MnTiO4 (I41/a) | r2SCAN | formation energy per atom: -2.64 eV atom⁻¹
RbKO (Pnma) | r2SCAN | formation energy per atom: -1.11 eV atom⁻¹
Y2Cu17 (R-3m) | r2SCAN | formation energy per atom: -0.11 eV atom⁻¹
Rb2Hg (Fm-3m) | PBE | formation energy per atom: -0.14 eV atom⁻¹
CsCoFeO4 (P312) | r2SCAN | formation energy per atom: -1.53 eV atom⁻¹
Li5CuO4 (C2/m) | r2SCAN | formation energy per atom: -1.73 eV atom⁻¹
Zr2Al3 (Fdd2) | r2SCAN | formation energy per atom: -0.57 eV atom⁻¹; vs observed: formation enthalpy = -298 kJ/mol, or -0.6177 eV/atom (orthorhombic Al3Zr2 type (oF40), 298 K, solution calorimetry in liquid Al)
Rb2Na3IO6 (C2/m) | r2SCAN+rVV10 | formation energy per atom: -1.43 eV atom⁻¹
KNaO (Fddd) | PBE | formation energy per atom: -1.06 eV atom⁻¹
bracewellite (CrO(OH)) | r2SCAN+U | formation energy per atom: -1.92 eV atom⁻¹; vs observed: Cr2O3(H2O) (phase not stated): formation enthalpy = -358 kcal/mol (298 K)
YCuS2 (P212121) | HSE06 | formation energy per atom: -1.56 eV atom⁻¹
BeSiN2 (Cm) | HSE06 | formation energy per atom: -1.27 eV atom⁻¹